First-principles data

1. ordered Ba0.5Sr0.5VO3 in P-6m2: CHGNet 0.3.0 (machine-learned potential) atomic volume 14.1 Å3/atom
2. NbO5Ta in P21/m: SevenNet-l3i5 (machine-learned potential) atomic volume 14.2 Å3/atom
3. ordered Hf0.5Ti0.5Si2 in Amm2: MACE-MPA-0 (machine-learned potential) atomic volume 15.2 Å3/atom
4. InN2Y in R-3m: PET-MAD-S 1.6 (machine-learned potential) atomic volume 13.5 Å3/atom
5. Fe5Co2Pd2Ni in Amm2, +1% uniaxial strain along [100]: PBEsol atomic volume 12.0 Å3/atom
6. ordered In0.5Ga0.5Se0.5Te0.5 in R3m: optB88-vdW atomic volume 31.1 Å3/atom
7. ordered InCl0.5I0.5 in Amm2: rVV10 atomic volume 34.4 Å3/atom
8. diamond-cubic Ge in Fd-3m: AM05 atomic volume 23.2 Å3/atom; vs measured: volume = 22.64 Å³/atom (298 K, diffraction)
9. AgGaS2 in R3m: MACE-MPA-0 (machine-learned potential) atomic volume 19.6 Å3/atom; vs measured: AgGaS2 (I-42d): volume = 21.15 Å³/atom (diffraction)
10. ordered CoGe0.25Si0.75 in R3, -3% (10-10) biaxial strain: GFN1-xTB (tight binding) atomic volume 11.3 Å3/atom
11. CoIrRu2 in P-6m2: PBEsol atomic volume 12.9 Å3/atom
12. O3PrTi in R-3c, +2% (0001) biaxial strain: PBE atomic volume 12.4 Å3/atom